Calculated properties

According to MS0, MnIr7 (space group Fm-3m) (remark: not the ground state) has a density of states within about 0.2 eV of the Fermi energy of 0.921 states/eV per atom, a spin polarization near the Fermi level of 43.29 % and a maximum spin magnetic moment on a single atom of 3.209 Bohr magnetons.
When MnNi4 (alloy, Fm-3m) is measured, the Young's modulus is 191 GPa (nanoindentation). According to PBEsol, tetragonal MnNi4 (space group No. 87) has a density of states within about 0.4 eV of the Fermi energy of 1.370 states/eV per atom, a spin polarization near the Fermi level of -17.88 %, a modulus of rigidity (Hill average) of 97.37 GPa, a Young's modulus E in the Hill approximation of 251.7 GPa, an elastic constant C11 of 308.6 GPa and an elastic constant C12 of 130.2 GPa.
At the PBEsol level, monoclinic Mn2HgSeTe2 (space group No. 8) (remark: not the ground state) shows a density of states within about 0.2 eV of the Fermi energy of 0.278 states/eV per atom, a spin polarization near the Fermi level of -41.71 % and a maximum spin magnetic moment on a single atom of 4.298 Bohr magnetons.
According to r²SCANh, CaMgVI6 (space group P312) has a theoretical bandgap of 3.58 eV.
According to SOGGA11, orthorhombic ScInTe3 (space group No. 36) (remark: doubtful: it includes the strain energy of another functional's geometry) has a formation energy per atom of -0.81 eV/atom.
According to r2SCAN, rhombohedral Pb2Bi2STe4 (space group No. 160) has a me* of 0.36 m_0.
At the HSE06 level, orthorhombic VMoPt4 (space group No. 47) shows a theoretical bandgap of 0.00 eV.
According to r2SCAN, tetragonal Y2BiO2 (space group No. 139) (ε_biax = +2.4% in the (100) plane, all other strains zero) has a density of states within about 0.2 eV of the Fermi energy of 0.122 states/eV per atom and a mean biaxial stress (tension positive) of 3.414 GPa.
According to LAK, rhombohedral LaAuPdIn (space group No. 160) (remark: doubtful: it includes the strain energy of another functional's geometry) has a formation energy per atom of -0.74 eV/atom.
According to PBEsol, orthorhombic Na3HF2 (space group No. 71) has a minimum optical phonon frequency ω_min at the Γ point (imaginary modes negative) of 150.2 cm⁻¹, a mean electronic dielectric constant ε∞ of 2.231 and a n∞ (orientational average) of 1.494.
At the mBEEF level, tetragonal ZnSc2SnN4 (space group No. 82) (at the lattice parameters of ZnAl2SnN4) shows a theoretical minimum direct energy gap of 3.529 eV.
At the LDA level, K2HgSnTe4 (space group I-42m) (on the lattice of Rb2HgSnTe4) shows a minimum optical phonon frequency ω_min at the Γ point (imaginary modes negative) of 26.74 cm⁻¹.
At the GLLB-SC level, Mg2SrS3 (space group P-3m1) shows a me* of 0.49 m_0.
At the PBEsol level, tetragonal CaZn3Ge (space group No. 107) shows an electron-phonon resistivity at 300 K of 12.4 μΩ·cm.
At the PET-OMAD-S (machine-learned potential) level, Al6N3PAs2 (space group P31m) shows a modulus of rigidity (Hill average) of 36.43 GPa, a Young's modulus E in the Hill approximation of 98.12 GPa, an elastic constant C11 of 141.1 GPa, an elastic constant C12 of 79.58 GPa, an elastic constant C13 of 79.42 GPa and an elastic constant C33 of 219.1 GPa.
At the r2SCAN level, cubic MgHf3N4 (space group No. 221) ([001]–[110] shear strain: +2.4%) (remark: without LO-TO splitting) shows a maximum zone-center phonon frequency (no LO-TO splitting) of 550 cm⁻¹.